DFT results

Within r2SCAN+U, Na2LiNiSbO5 (P-1) is found to have a volume of 10.7 Å³ per atom. Within r2SCAN+U, MnO2 (C2/m) is found to have a volume of 14.9 Å³ per atom. When MnO2 (P42/mnm) is measured, the volume is 9.25 Å³/atom (diffraction).